r2SCAN meta-GGA predicts that LiFe3Pd4Al8 in Pm-3m has a bulk elastic modulus of 135 GPa. r²SCAN+rVV10 predicts that orthorhombic SiP has a bulk elastic modulus of 36 GPa. DFT (PBEsol) gives Ti5Fe2C5Sb in P4/mmm a bulk elastic modulus of 226 GPa. r2SCAN meta-GGA gives CuAlTeS in Cc a bulk elastic modulus of 69 GPa. r²SCAN+rVV10 gives Cs2SrCdI6 in I4/m a bulk elastic modulus of 20 GPa. r2SCAN meta-GGA gives Co2Pd3 in P4132 a bulk elastic modulus of 182 GPa. r2SCAN meta-GGA predicts that β-SrAl2O4 in P63 has a bulk elastic modulus of 88 GPa. r2SCAN meta-GGA predicts that CsClO4 in I41/amd has a bulk elastic modulus of 19 GPa. Experiment gives CsClO4 (Pnma) a bulk modulus of 15 GPa. r²SCAN+rVV10 gives Si(SO4)2 in R-3 a bulk elastic modulus of 41 GPa. r²SCAN+rVV10 predicts that Cs10Rb2TiPb5Sn3S4 in P1 has a bulk elastic modulus of 13 GPa. r2SCAN meta-GGA gives Cs2S in Fm-3m a bulk elastic modulus of 15 GPa. Experiment gives Cs2S (Pnma) a bulk modulus of 6.7 GPa. r2SCAN meta-GGA gives D019 Co3Pt in P63/mmc a bulk elastic modulus of 229 GPa. r2SCAN meta-GGA predicts that MnCoNi5Al3 in R3m has a bulk elastic modulus of 170 GPa. DFT (PBEsol) gives MgCoN in Pnma a bulk elastic modulus of 155 GPa. r2SCAN meta-GGA predicts that NaLaMgWO6 in F-43m has a bulk elastic modulus of 132 GPa. r2SCAN meta-GGA gives FeCo4 in I4/m a bulk elastic modulus of 202 GPa. DFT (PBEsol) predicts that K12Ti13Te26 in R-3 has a bulk elastic modulus of 32 GPa. r²SCAN+rVV10 gives Zn2InPTe2 in Imm2 a bulk elastic modulus of 57 GPa. r2SCAN meta-GGA predicts that CaMn3GaGe in P-6m2 has a bulk elastic modulus of 65 GPa. r²SCAN+U predicts that Co2VO5 in C2/c has a bulk elastic modulus of 112 GPa. r2SCAN meta-GGA predicts that Ti2MoMn2AlC4 in P-6m2 has a bulk elastic modulus of 222 GPa. r²SCAN+U predicts that Mg2Pd3Ti2O12 in P2/m has a bulk elastic modulus of 72 GPa. DFT (PBEsol) predicts that Ta2CoB2 in P4/mbm has a bulk elastic modulus of 290 GPa. r2SCAN meta-GGA gives VSi in P213 a bulk elastic modulus of 189 GPa. r2SCAN meta-GGA gives Th2CoNi9 in Immm a bulk elastic modulus of 171 GPa. r²SCAN+rVV10 predicts that NaCl has a bulk elastic modulus of 29 GPa. As measured, it has a bulk modulus of 26.6 GPa (4.2 K). r²SCAN+U predicts that Cr3WO6 in R3 has a bulk elastic modulus of 224 GPa. r2SCAN meta-GGA predicts that ScFe4Ga8 in I4/mmm has a bulk elastic modulus of 107 GPa. r2SCAN meta-GGA predicts that In2Ti2O7 in C2/m has a bulk elastic modulus of 142 GPa. r2SCAN meta-GGA predicts that MnCoNiAl in Pmmm has a bulk elastic modulus of 177 GPa. r2SCAN meta-GGA predicts that YNb3O6 in P-62m has a bulk elastic modulus of 173 GPa. r2SCAN meta-GGA predicts that (NH4)5KTa6Cl20 in Cm has a bulk elastic modulus of 11 GPa.